Formula, Space group, System, Functional, Remark, Result, experimental value
P2Pt4S3Si3, "R3, rhombohedral", -, HSE06, -, theoretical energy gap 1.92 eV, -
Ca3Co4Ge4, "I-43m, cubic", -, r²SCAN, -, ρ_calc 5.68 g/cc; cohesive energy (E_coh) 4.12 eV atom⁻¹, -
HfFe6P4, P-6m2, -, r²SCAN, -, net magnetic moment μ 0.00 μB per atom, -
NaORb, "Cmcm, orthorhombic", -, r2SCAN+rVV10, -, formation enthalpy -1.06 eV atom⁻¹, -
2H-S2Ta, "P63/mmc, hexagonal", -, r2SCAN+D4, the magnetic order is undecided, largest site-resolved magnetic moment 0.31 Bohr magnetons; saturation magnetization 0.13 T; abs((N_↑ − N_↓)/(N_↑ + N_↓)) at EF 48 %; energy change from FM to the most stable non-FM ordering 2 meV per magnetic atom, -
MnNSbU, "P4/nmm, tetragonal", -, r2SCAN+rVV10, -, V/N 18.9 Å³/atom, -
CuGd5Sb3, "P63/mcm, hexagonal", -, PBE, -, theoretical energy gap 0.00 eV, -
CdLa3NaO6, "R-3c, rhombohedral", compare: mixture, RPBE against the same mixture, -, RPBE energy relative to the mixture of competing phases 67 meV/atom, -
CuGeO3, "P2/m, monoclinic", -, r²SCAN, -, net magnetic moment μ 0.00 μB per atom, -
Ag2Cl6Pd, "Fm-3m, cubic", -, HSE06, -, theoretical energy gap 1.78 eV, -
Cl6Fe2Li, "Fdd2, orthorhombic", -, r2SCAN+rVV10, -, net magnetic moment μ 0.00 μB per atom, -
Be2FeH8Sr, "P-3m1, trigonal", -, HSE06, -, theoretical energy gap 3.70 eV, -
H6LiMnTi, "F-43m, cubic", -, r²SCAN, -, ρ_calc 3.43 g/cc; formation energy ΔEcp relative to the most competing phases -9 meV/atom; cohesive energy (E_coh) 2.93 eV atom⁻¹, -
AgBiCd2Se4, "P3m1, trigonal", -, "a Pourbaix diagram (r2SCAN, with tabulated energies of ions and oxides)", -, "peak proportion of atoms other than oxygen and hydrogen passing into solution or the gas phase in the −0.7 to 0.7 V window at pH 7 69 %; volume of oxygen-bearing solid products relative to the original volume at the maximum Pourbaix decomposition energy (pH 7, −0.7 to 0.7 V) 0.0; worst-case Pourbaix instability (pH = 7, E = −0.7 to 0.7 V) 0.49 eV atom⁻¹", -
N3ScSm2, "P-3m1, trigonal", -, PBE, -, shear modulus μ 109 GPa; Young's modulus 266 GPa, -
As2O3, "P1, triclinic", -, r2SCAN+D4, -, formation enthalpy -1.26 eV atom⁻¹, As2O3 (phase not stated): formation enthalpy -157 kcal/mol (298 K)
MnO3Se, "R3c, rhombohedral", -, r2SCAN+U, -, formation enthalpy -1.34 eV atom⁻¹, "MnO3Se (amorphous): formation enthalpy -165.9 kcal/mol (298 K, solution calorimetry)"
Ca3O11Sr2Y4, "C2/m, monoclinic", -, PBE, -, ρ_calc 4.60 g/cc; formation energy ΔEcp relative to the most competing phases 21 meV/atom; cohesive energy (E_coh) 6.20 eV atom⁻¹, -
Li6MgSiH4, I4/mmm, -, r²SCAN, -, K0 37 GPa, -
NaTaF6, Fm-3m, -, r²SCAN, -, V/N 18.2 Å³/atom, -
K2Li2O4Si, "P-1, triclinic", -, r²SCAN, -, formation enthalpy -2.42 eV atom⁻¹, -
CaPd4Cd3, I4/mmm, -, r²SCAN, -, ρ_calc 9.42 g/cc; total density of states (TDOS) at EF 0.38 per eV per atom, -
GdP3Zn3, "P63/mmc, hexagonal", -, r²SCAN, -, V/N 19.5 Å³/atom, -
VCl2·2H2O, "C2/m, monoclinic", -, r2SCAN+rVV10, -, V/N 13.2 Å³/atom, -